Calculated properties

* SrCaMoWO8 (space group #82), (001) in-plane biaxial strain of +1%: PET-MAD-S 1.6 (machine-learned potential) volume 14.0 Å³/atom
* InGaAlP3 (space group #156): GFN1-xTB (tight binding) volume 23.2 Å³/atom
* AgCu2Sn (space group #216): optB88-vdW volume 16.7 Å³/atom
* Sc8InGaAl2N12 (space group #2), (001) in-plane biaxial strain of -3%: PET-OMat-S (machine-learned potential) volume 10.5 Å³/atom
* PtAgCuAl (space group #47), (001) in-plane biaxial strain of +1%: DFT-PBE volume 15.0 Å³/atom
* Ga3PSb2 (space group #156): PET-OMAD-S (machine-learned potential) volume 25.5 Å³/atom
* In2Ga2SbAs3 (space group #6): MACE-MPA-0+D3(BJ) (machine-learned potential) volume 27.2 Å³/atom
* Hf2ZrTiSi4 (space group #6), (010) in-plane biaxial strain of +0.8%: PET-OMAD-S (machine-learned potential) volume 16.5 Å³/atom
* SnMoSe4 (space group #187): DFT (LDA) volume 21.6 Å³/atom
* tetragonal lead titanate, (001) in-plane biaxial strain of +1%: DFT-PBE (remark: doubtful: it relaxed to a cell whose proportions differ from the given one's by over 8%) volume 14.0 Å³/atom; vs measured: unstrained PbTiO3 (P4mm): volume = 12.68 Å³/atom (298 K, diffraction)
* HfTi3Si3Ge (space group #6), (010) in-plane biaxial strain of +3.6%: PET-OMAD-S (machine-learned potential) volume 16.0 Å³/atom
* Sn2CGe (space group #160): DFT-PBE volume 22.9 Å³/atom